DFT results

## ZrNb3C4 (I4/mmm)
AM05 results
N(E) within ~0.2 eV of EF: 0.334 states/eV per atom

## BaNbNO2 (P4mm), on the lattice of SrNbNO2
DFT (LDA) results
calculated lowest direct bandgap: 1.856 eV

## chalcopyrite copper gallium disulfide (I4̄2d), uniaxial strain ∥ [110]: -1%
PET-OMat-S (machine-learned potential) results
volume per atom: 19 Å3/atom
expt.: unstrained CuGaS2 (I-42d): volume 18.72 Å³/atom (diffraction)

## NaAgMgSiTe₄ (I4̄)
HISS results
me*: 0.69 m_0

## Zn₂HfSiO₆ (R3)
SevenNet-l3i5+D3(BJ) (machine-learned potential) results
volume per atom: 10 Å3/atom

## NaLiCdO₂ (C2/m)
DFT-HSE06 results
remark: without LO-TO splitting
highest phonon wavenumber at q = 0 (without LO–TO splitting): 561 cm^-1

## NbPd₂ (C2/m)
DFT-HSE06 results
N(E) within ~0.4 eV of EF: 0.495 states/eV per atom
ω_max(Γ) of the simulation cell: 220.3 cm^-1

## CaB₂HfO₆ (R3̄c), ε_biax = -2.4% in the (0001) plane
DFT-r2SCAN results
strain perpendicular to the (0001) plane: 2.484 %

## KSrRhF₆ (P312), ε_biax = +1% in the (112̄0) plane
DFT-PBEsol results
strain energy: 0.595 meV per atom
mean in-plane stress (negative in compression): 0.581 GPa

## Hg4MgZnSe4Te2 (C222)
vdW-DF-cx results
remark: doubtful: the gap is so narrow that the bands may be crossed or inverted
calculated energy band gap: 0.0 eV

## half-Heusler ScPdBi
MS-B86bl results
volume per atom: 23 Å3/atom

## Cu3Hg2In3Te8 (P-4)
DFT-r2SCAN results
lowest Γ-point phonon frequency excluding acoustic modes (imaginary reported as negative): 23.20 cm^-1

## Pd₅Zn (C2/m)
DFT-r2SCAN results
volume per atom: 15 Å3/atom

## chalcopyrite zinc silicon arsenide
PET-OMAD-S (machine-learned potential) results
volume per atom: 21 Å3/atom

## LiTlO (R3̄m)
HSE06+D3 results
calculated energy band gap: 2.1 eV

## NbNiSn (F4̄3m)
DFT-HSE06 results
N(E) within ~0.2 eV of EF: 0.728 states/eV per atom
⟨vF⟩: 3.600 10⁵ m/s